Calculated properties

At the DFT-PBEsol level, CoIrRu (space group P3m1, #156) (-1% [11-20] uniaxial strain) shows a volume of 12.7 Å³ per atom.
At the DFT-PBE level, TiMnCuP (space group I41/amd) shows a magnetic moment of 0.62 μB per atom.
At the DFT (LDA) level, Br2I2PbSn (space group Pm, #6) (remark: doubtful) shows a hole mass (harmonic mean over directions) of 2.428 m_e.
According to DFT-PBE, C2Hf2NZr (space group P3m1, #156) has a density of states within about 0.2 eV of the Fermi level of 0.167 states/eV per atom, a Drude plasma energy (mean over directions) of 5.257 eV, a Drude plasma energy (in the basal plane) of 5.672 eV, a Drude plasma energy (along c) of 4.308 eV, a resistivity times mean free path, ρλ (mean over directions) of 15.80 10⁻¹⁶ Ω m² and a resistivity times mean free path, ρλ (in the basal plane) of 13.58 10⁻¹⁶ Ω m².
According to optB88-vdW, Mo2Se3Te (space group P3m1) has a theoretical band gap of 0.56 eV. When Mo2Se3Te (alloy, P63/mmc) is measured, the optical gap is 1.42 eV (1 layer, photoluminescence peak).
At the rev-vdW-DF2 level, Te4TiZr (space group P2/m, #10) (+2.4% [010] uniaxial strain) shows a density of states within about 0.2 eV of the Fermi level of 0.388 states/eV per atom, an energy relative to the unstrained cell of 3.067 meV/atom and a uniaxial stress, positive in tension of 1.462 GPa.
According to DFT (LDA), NbReS2Se2 (space group P3m1) has a density of states within about 0.4 eV of the Fermi level of 0.747 states/eV per atom, a spin polarisation near the Fermi level of 2.79 % and a largest spin moment on one atom of 0.235 μB.
At the MACE-MPA-0+D3(BJ) (machine-learned potential) level, GeO8Zr3 (space group Amm2, #38) shows a formation energy of -3.04 eV per atom.
According to DFT-PBE, Ni6Pr3Si2 (space group Im-3m, #229) has a lattice constant a of 8.973 Å.
At the PBE+D3(BJ) level, HfSSe (space group P3m1, #156) (biaxially strained by +2% in the (0001) plane, cell otherwise fixed) shows a lowest optical phonon at the zone centre (negative if imaginary) of 106.2 cm⁻¹.
According to RPBE, As3O14PSi2 (space group P1, #1) (under biaxial strain of -2% in the (001) plane) has an electron effective mass of 0.51 electron masses.
According to PBE0@PBE, BiInSe2Te (space group R3m, #160) has a theoretical band gap of 1.23 eV.
According to rSCAN, CN3V4 (space group P3m1, #156) has a density of states within about 0.2 eV of the Fermi level of 0.699 states/eV per atom.
At the DFT-PBE level, vacancy-ordered double perovskite Cl6Cs2Ge (remark: without LO-TO splitting) shows a highest zone-center phonon of 282 cm⁻¹.
According to MACE-MPA-0 (machine-learned potential), Ge5Si9 (space group R3m) (-4.5% biaxial strain in the (0001) plane, other dimensions held) has an energy relative to the unstrained cell of 61.98 meV/atom and a mean in-plane stress, positive in tension of -11.51 GPa.
At the DFT (LDA) level, Cl4MoZr (space group P2/m, #10) shows a density of states within about 0.2 eV of the Fermi level of 0.331 states/eV per atom.